Simulation summary

Q: What does DFT-PBEsol give for Pt2Ge in P6_3/mmc (at 5 GPa)?
A: The volume is 14.9 Å³/atom.

Experimentally, HgTe (F-43m) at ambient pressure has a volume of 34.01 Å³/atom (diffraction).
Q: What does DFT (LDA) give for cinnabar-type HgTe (at 1 GPa)?
A: The volume is 27.8 Å³/atom.